First-principles data

ScCoGa<sub>3</sub> (Pm-3m) by PBEsol → near-Fermi-level density of states (DOS, window half-width ≈ 0.4 eV) 0.472 states/eV per atom
Hf<sub>4</sub>Zr<sub>4</sub>Ir<sub>4</sub>CoNi<sub>3</sub> (P-43m) by HSE12s → near-Fermi-level density of states (DOS, window half-width ≈ 0.4 eV) 0.565 states/eV per atom, spin polarization near the Fermi level 1.63 %, highest spin magnetic moment among all atomic sites 1.988 μB
L10 NiFe (P4/mmm) by r2SCAN+rVV10 → near-Fermi-level density of states (DOS, window half-width ≈ 0.4 eV) 0.614 states/eV per atom, spin polarization near the Fermi level -57.95 %, highest spin magnetic moment among all atomic sites 2.962 μB; vs observed: NiFe (alloy, Fm-3m): ordered moment = 2.6 μB (for Fe, neutron diffuse scattering)
SrNi4SbAs2 (P4/mmm), neutral H interstitial, 32-atom cell by r2SCAN → near-Fermi-level density of states (DOS, window half-width ≈ 0.4 eV) 0.622 states/eV per atom
ScFe<sub>4</sub>Ga (F-43m), Hf substituting for Sc, site fraction 1/4 by PBEsol → near-Fermi-level density of states (DOS, window half-width ≈ 0.4 eV) 0.816 states/eV per atom, spin polarization near the Fermi level -6.14 %, total spin moment m<sub>s</sub> of the cell 23.92 μB, highest spin magnetic moment among all atomic sites 1.660 μB
CaScSn<sub>6</sub> (P4/mmm) by LDA → near-Fermi-level density of states (DOS, window half-width ≈ 0.4 eV) 0.467 states/eV per atom
Ba2SmCu3O6 (#123) by PBEsol → near-Fermi-level density of states (DOS, window half-width ≈ 0.4 eV) 0.789 states/eV per atom, spin polarization near the Fermi level 53.43 %, highest spin magnetic moment among all atomic sites 4.969 μB
L12 CoPt<sub>3</sub>, Mn substituting for Pt, site fraction 1/24 by PBEsol → near-Fermi-level density of states (DOS, window half-width ≈ 0.4 eV) 1.308 states/eV per atom, spin polarization near the Fermi level -38.54 %, total spin moment m<sub>s</sub> of the cell 25.14 μB, highest spin magnetic moment among all atomic sites 3.315 μB